Computed values

## Ba2InGa3 in Cm
DFT-PBEsol results
remark: without LO-TO splitting
highest zone-center phonon frequency: 163 cm-1

## Ba5Te3SSe in Cm
DFT-HSE06 results
volume: 39.9 Å³/atom

## LiAuH2 in R-3m
PET-MAD-S 1.6 (machine-learned potential) results
formation energy: -0.25 eV/atom

## V3Mo2 in R-3m
SevenNet-0 (machine-learned potential) results
formation energy: -0.13 eV/atom

## B19 VPt in Pmma
DFT-HSE06 results
lowest optical phonon at the zone centre (negative if imaginary): -42.66 cm⁻¹

## Al2AsSb in P3m1, at a pressure of 0.5 GPa
AM05 results
volume: 25.9 Å³/atom

## 2H-silver aluminium oxide, biaxially strained by +1.5% in the (11-20) plane
DFT-r2SCAN results
volume: 11.3 Å³/atom
experiment: unstrained AgAlO2 (P63/mmc): volume = 11.09 Å³/atom (diffraction)

## Ti6InPb in Pm-3
DFT-r2SCAN results
bulk modulus: 116 GPa

## Cd2Zn2Se3Te in Pm, +2.25% [001]/[010] shear strain
DFT-r2SCAN results
remark: without LO-TO splitting
highest zone-center phonon frequency: 206 cm-1

## Mg3HgS2SeTe in Cm
MACE-MPA-0 (machine-learned potential) results
shear modulus (Hill average): 16.06 GPa
Young's modulus (Hill average): 42.81 GPa
highest zone-centre vibration of the computed cell: 305.0 cm⁻¹
energy of mixing from Hg4S2SeTe and Mg4S2SeTe in the Cm structure: 19.47 meV/atom
Poisson's ratio (Hill average): 0.333
longitudinal speed of sound in a polycrystal: 3.984 km/s

## PbRe2O6 in P-31m
DFT-r2SCAN results
density of states within about 0.2 eV of the Fermi level: 0.310 states/eV per atom
spin polarisation near the Fermi level: 99.94 %

## Y3ZnIn2Al3 in P-62m
DFT-PBEsol results
density of states within about 0.2 eV of the Fermi level: 0.433 states/eV per atom
shear modulus (Hill average): 42.88 GPa
Young's modulus (Hill average): 108.1 GPa
elastic constant C11: 119.2 GPa
elastic constant C12: 50.49 GPa
elastic constant C13: 55.69 GPa

## YCuSeTe in R-3m
DFT-HSE06 results
calculated band gap: 1.72 eV

## orthorhombic perovskite cadmium metastannate
DFT-r2SCAN results
lowest optical phonon at the zone centre (negative if imaginary): 60.93 cm⁻¹

## hafnium disilicide (HfSi2) in P6_222
AM05 results
remark: doubtful: it includes the strain energy of another functional's geometry
formation energy: -0.62 eV/atom

## TiCu2Al in Fm-3m
DFT (LDA) results
lowest optical phonon at the zone centre (negative if imaginary): 146.3 cm⁻¹

## MgZrSb in P4/nmm
DFT-r2SCAN results
resistivity from phonons at 300 K (in the basal plane): 10.10 μΩ cm
resistivity from phonons at 300 K (along c): 263.8 μΩ cm
electron-phonon coupling constant λ: 0.100
electrons' mean free path at 300 K: 22.76 nm

## TlGaSSe in P6_3mc
PET-MAD-S 1.6+D3(BJ) (machine-learned potential) results
shear modulus (Hill average): 17.01 GPa
Young's modulus (Hill average): 43.00 GPa
elastic constant C11: 71.85 GPa
elastic constant C12: 22.79 GPa
elastic constant C13: 13.91 GPa
elastic constant C33: 41.30 GPa

## Hf2NbMo3 in R-3m
DFT-r2SCAN results
lattice constant a: 5.351 Å
lattice constant c: 13.32 Å
density: 11.12 g/cm³
mean distance to the nearest neighbour: 2.836 Å

## BiCrF6 in R-3
DFT-r2SCAN results
formation energy: -2.82 eV/atom

## WHfSi2 in Imm2
DFT-PBEsol results
Poisson's ratio (Hill average): 0.377
longitudinal speed of sound in a polycrystal: 4.652 km/s
transverse speed of sound in a polycrystal: 2.070 km/s
elastic Debye temperature: 277.0 K

## SrCaPt2Mg in Imm2, lattice parameters set to SrCaPt2Ga values
HISS+SOC results
calculated band gap: 0.00 eV

## KRbHgTe in F-43m
SCAN results
calculated smallest direct gap: 2.204 eV

## MgAg2Sn in P4/mmm
rSCAN results
remark: doubtful
mean Fermi velocity: 10.57 10⁵ m/s

## CaZr2Pt2 in I4/mmm
HISS results
volume: 22.9 Å³/atom

## BaSrZnGe in Amm2
PET-OMat-S (machine-learned potential) results
volume: 33.4 Å³/atom

## TaNbO2Br4I2 in Cm, +1.6% [001] uniaxial strain, lateral dimensions fixed
r2SCAN+D3(BJ) results
calculated smallest direct gap: 1.215 eV

## WPt3 in P6_3/mmc
DFT-PBEsol results
formation energy: -0.24 eV/atom

## ZnAl2SeS3 in Cm
DFT-PBEsol results
static dielectric constant: 8.6

## CaMo2O4 in I4_1/amd, [100] axis strained uniaxially by +1.2%
SOGGA11 results
volume: 11.7 Å³/atom

## Cu5Bi in C2/m
PET-MAD-S 1.6 (machine-learned potential) results
bulk modulus: 97 GPa

## MgY3C in Pm-3m
MACE-MPA-0 (machine-learned potential) results
remark: without LO-TO splitting
highest zone-center phonon frequency: 218 cm-1